First-principles data

MgRh2Se4 in Fd-3m by HSE06 hybrid DFT → theoretical band gap 1.6 eV
AuGaS2 in Ibam by HSEsol → theoretical band gap 1.5 eV
3R-copper aluminum dioxide by r2SCAN meta-GGA → theoretical band gap 2.2 eV
LiGaP2S6 in R3 by DD-r2SCANH with spin-orbit coupling → theoretical band gap 3.4 eV
fergusonite LuNbO4 in C2/c by HSE06 hybrid DFT → theoretical band gap 5.2 eV
TlCl3 (thallic chloride) in Fddd by r2SCAN meta-GGA → theoretical band gap 2.6 eV
Li7I8 in C2/m by HSE06 hybrid DFT → theoretical band gap 2.5 eV
cubic K2Sn2O3 by G0W0 with spin-orbit coupling → theoretical band gap 2.4 eV
Li3CuO2F2 in C2/m by HSE06 hybrid DFT → theoretical band gap 2.5 eV
GaBr (gallium monobromide) in Cmcm by HSE06 hybrid DFT → theoretical band gap 1.7 eV
ilmenite lithium metaniobate by r2SCANh → theoretical band gap 5.3 eV [measured: LiNbO3 (trigonal, R3c): band gap 4.0 eV]
Ti2O3F2 in C2/c by r2SCAN meta-GGA → theoretical band gap 3.0 eV
pyrochlore gadolinium zirconate by HSE06 hybrid DFT → theoretical band gap 4.6 eV
BaPd3Hf4O12 in Im-3 by HSE06 hybrid DFT → theoretical band gap 2.9 eV
InS in R3m by HSE06 hybrid DFT → theoretical band gap 1.7 eV [measured: InS (Pnnm): band gap 1.9 eV (single crystal, 300 K, optical measurements)]
PbBi(OH)Te2·2H2O in Cm by HSE06 hybrid DFT → theoretical band gap 1.8 eV